First-principles data

[PBE] lithium zinc phosphide (LiZnP) in No. 216 (remark: without LO-TO splitting): maximum zone-center phonon frequency (no LO-TO splitting) = 357 cm^-1; vs experiment: highest zone-centre phonon 363 cm⁻¹ (Raman scattering)
[PBE+D3(BJ)] ScNbP2Cl2 in No. 6: average Cl-site bond length (3 nearest neighbors) = 2.605 Å
[PBE] Ti3Bi in No. 194, ε_biax = -1% in the (0001) plane: cell length a = 5.941 Å, unit-cell parameter c = 4.872 Å, volumetric mass density = 7.863 g/cm^3, average nearest-neighbor distance = 2.864 Å, min. Ti–1NN distance = 2.828 Å, first-shell Ti bond distance (max.) = 3.114 Å
[SevenNet-l3i5 (machine-learned potential)] TiSiC2 in No. 186: enthalpy of formation = -0.1 eV/atom